DFT results

Experimentally, undoped BiSbSe2Te (tetradymite solid solution, R-3m) has a band gap of 0.3 eV (77 K, scanning tunneling spectroscopy).
Task: estimate the PBE+D3(BJ) result for Ti substituting for Bi in BiSbSe2Te (space group R3m) (1 in 7).
Answer: calculated widest gap near the Fermi level 0.694 eV and calculated gap between filled and empty levels 0.000 eV

Task: estimate the PET-MAD-S 1.6 (machine-learned potential) result for V_P^0 (site 4 of 4) in monoclinic ordered GaP0.8As0.2 (space group Cm) (30-atom supercell, elemental reference states).
Answer: formation energy 3.64 eV

Task: estimate the DFT (r2SCAN) result for cubic strontium platinum oxide SrPt3O4 (space group Pm-3n) (remark: doubtful: it includes the strain energy of another functional's geometry).
Answer: formation energy -1.23 eV per atom

Q: What does DFT (r2SCAN) give for Te_Sb (next to 1 Ga and 3 In) in trigonal Ga2InAsSb2 (space group P3m1) (1 out of 8)?
A: The substitution energy is -0.13 eV.

Q: What does DFT (PBEsol) give for a (100) film of Pd-Ni compound PdNi5 (roughly 8 Å in thickness, corresponding to a {110} face of the cubic parent)?
A: The density of states within about 0.2 eV of the Fermi level is 1.712 states/eV per atom, the spin polarisation near the Fermi level is -82.37 % and the largest spin moment on one atom is 0.811 μB.

Task: estimate the DFT-LDA result for the (11-20) surface of trigonal calcium beryllium arsenide CaBe2As2 (space group P-3m1) (slab thickness = 7.6 Å).
Answer: electron affinity 3.03 eV

Task: estimate the DFT (PBE) result for zinc-blende Si0.5Ge0.5 (space group F-43m).
Answer: highest zone-centre vibration of the computed cell 400.9 cm⁻¹ and energy of mixing from Si and Ge in the Fd-3m structure 32.37 meV/atom

Task: estimate the DFT (PBE) result for monoclinic ordered Sc0.75Al0.25N (space group C2/m).
Answer: shortest distance between two atoms 2.136 Å